Compound; Space group; measured; Theory; Calculated band gap [eV]
Tl2BaI4; I4/mmm; -; DFT-HSE06; 2.19
Sn3PF3; R3c; -; G0W0 with spin-orbit coupling; 2.02
TaH2; P6_3mc; -; DFT-PBEsol; 0.00
NaCdAs; Pnma; -; HSE06+D3; 0.42
SnP2S6; R3; band gap = 2.3 eV (layered rhombohedral R3, single crystal, UV-Vis-NIR transmission); DFT-HSE06; 2.27
ordered Na0.5Li1.5S; P4/nmm; -; DFT-HSE06; 4.18
AgZn2GaSe4; I-42m; -; DFT-HSE06; 1.84
YFe2SiC; Cmcm; band gap = 0 eV (a metal, no gap); DFT-PBEsol; 0.00